Calculated properties

Fe [Fm3̄m] by PBEsol -> volume 10 Å³ per atom [lab value: volume 11.58 Å³/atom (diffraction)]
In1 O3 Sc1 [P3m1] by PBE -> volume 12 Å³ per atom
ordered Hg₀.₅Zn₀.₅S₀.₅Te₀.₅ [R3m] by PBE -> volume 28 Å³ per atom
N1 Si1 Ti2 [R3̄m] by PET-OMat-S (machine-learned potential) -> volume 13 Å³ per atom
Al2 As2 Ga1 N1 [P3m1] by PET-MAD-S 1.6 (machine-learned potential) -> volume 18 Å³ per atom
ordered Ge₀.₇₅Sn₀.₂₅S₀.₅Te₀.₅ [P4/mmm], at 2 GPa by LDA -> volume 23 Å³ per atom
Ba2SnTiO6 [Fm-3m], -2% biaxial strain in the (001) plane by PET-OMat-S+D3(BJ) (machine-learned potential) -> volume 13 Å³ per atom
alpha-Cs₃Sb₂Cl₉ [P321] by SevenNet-0+D3(BJ) (machine-learned potential) -> volume 33 Å³ per atom [lab value: volume 33.68 Å³/atom (diffraction)]
anatase TiO₂ [I4₁/amd] by MACE-MPA-0+D3(BJ) (machine-learned potential) -> volume 12 Å³ per atom [lab value: volume 12.01 Å³/atom (diffraction)]
Ag3 Cu9 Sn4 [Pm], +1.5% uniaxial strain along [001] by SevenNet-l3i5 (machine-learned potential) -> volume 16 Å³ per atom
ordered Zr₀.₅Ti₀.₅N [C2/m], C2/m order by r2SCAN -> volume 11 Å³ per atom
Ba2 Bi1 O6 Ta1 [R3̄], -2% biaxial strain in the (0001) plane by revTPSS -> volume 16 Å³ per atom